First-principles data

Mn2IrRh2PtAl2 (No. 115), ordering with P-4m2 symmetry, 100% of pairs unlike by r²SCAN+rVV10 → net magnetic moment μ 1.14 Bohr magnetons per atom
NiAg5In4 (No. 12), +1.2% (001) biaxial strain by r²SCAN+SOC → density of states within about 0.2 eV of the Fermi energy 0.420 states/eV per atom
In4NSb3 (No. 121) by DFT-PBEsol → theoretical band gap 0.00 eV
La2CuSn6 (Amm2), +3% biaxial strain in the (001) plane, other dimensions held by DFT-PBEsol → density of states within about 0.2 eV of the Fermi energy 0.310 states/eV per atom, energy relative to the unstrained structure 20.11 meV/atom, mean in-plane normal stress in the tension-positive convention 3.893 GPa
TiIr (P4/mmm), +1.6% uniaxial strain along [110], other dimensions held by DFT-r2SCAN → mean NN distance 2.703 Å, shortest Ti–neighbor distance in the first coordination shell 2.703 Å, largest Ti–ligand distance in the first coordination shell 2.943 Å
YNiCu (No. 51), +2% (100) biaxial strain by r²SCAN+rVV10 → mean atomic volume 17.7 Å³ per atom
Co5AlCu (I4mm) by SevenNet-0 (machine-learned potential) → mean atomic volume 11.3 Å³ per atom
Zn6SSe2Te3 (Amm2) by DFT-PBEsol → electron band mass 0.10 mₑ
C2H9N4O4As (No. 9) by rVV10 (remark: doubtful) → harmonic average of the effective mass of holes over crystal directions 4.291 mₑ
Li2GeBr4 (No. 139) by PET-MAD-S 1.6 (machine-learned potential) → formation enthalpy -1.13 eV atom⁻¹
Ca2TeSeS2 (Pmm2) by optB88-vdW (remark: doubtful: it includes the strain energy of another functional's geometry) → formation enthalpy -1.55 eV atom⁻¹
SbB4P5 (R3m) by DFT-r2SCAN → mean atomic volume 14.2 Å³ per atom
Sr2Rh2GeSi (No. 99) by TPSS → formation enthalpy -0.73 eV atom⁻¹
arsenopyrite-type FeAsSe by GLLB-SC → theoretical direct band gap 1.123 eV; vs observed: band gap = 0.6 eV (arsenopyrite type, ceramic, thermal gap, from data at 600-900 K, resistivity versus temperature)
CePtGa2 (Cmcm) by PET-OMat-S (machine-learned potential) → softest optical mode frequency at q = 0 (negative if unstable) 65.15 1/cm
Y5N (No. 166) by DFT-r2SCAN → bulk elastic modulus 54 GPa
N2Te3O (Cc) by DFT-r2SCAN → density of states within about 0.4 eV of the Fermi energy 0.201 states/eV per atom
MoNi3 (No. 223) by EAM (force field) → mean atomic volume 12.5 Å³ per atom; vs observed: MoNi3 (Pmmn): volume = 11.90 Å³/atom (diffraction)
Ba6NiAu (No. 163) by DFT-r2SCAN → formation enthalpy -0.19 eV atom⁻¹
Na2AuCoO4 (No. 6), under an applied pressure of 6 GPa by vdW-DF-C09 → maximum atom-resolved spin moment 1.477 μB
SbB4N5 (I-4), on the lattice of AlB4N5 by DFT-PBEsol → stiffness matrix element C11 -2424 GPa, stiffness matrix element C12 3362 GPa, stiffness matrix element C13 360.4 GPa, stiffness matrix element C33 678.6 GPa, stiffness matrix element C44 39.79 GPa
Sr3NbN3 (No. 63) by DFT-HSE06 → theoretical direct band gap 1.702 eV
CuZnO2 (No. 156) by DFT (LDA) → density of states within about 0.2 eV of the Fermi energy 0.635 states/eV per atom, mean Fermi speed 2.292 10⁵ m/s
Cs2Sn2STe2 (No. 12) by DFT-r2SCAN → mean atomic volume 41.7 Å³ per atom
cobalt phosphoselenide (No. 14) by PET-OMat-S (machine-learned potential) → mean atomic volume 15.1 Å³ per atom
Y2Pd2O5 (No. 84), with the lattice vectors of Y2Co2O5 by DFT-HSE06 → theoretical band gap 3.30 eV
ScHTeSe (No. 36) by MACE-MPA-0+D3(BJ) (machine-learned potential) (remark: doubtful: it relaxed to a cell whose proportions differ from the given one's by over 8%) → softest optical mode frequency at q = 0 (negative if unstable) 46.07 1/cm
RbNa2MnO4 (No. 82), with the lattice vectors of RbNa2ReO4 by rMS-RPBEl → net magnetic moment μ 0.25 Bohr magnetons per atom
Cu2ScInS4 (No. 17) by MACE-MPA-0 (machine-learned potential) (remark: without LO-TO splitting) → highest-frequency Γ mode without LO–TO splitting 338 1/cm
LaAuO2 (Pnnm), +1% biaxial strain in the (010) plane by DFT-HSE06 → theoretical band gap 3.45 eV
Zr2NbNi4Si4 (No. 44) by MACE-MPA-0 (machine-learned potential) → bulk elastic modulus 174 GPa
Au2CuSn (No. 225) by DFT (LDA) (remark: without LO-TO splitting) → highest-frequency Γ mode without LO–TO splitting 133 1/cm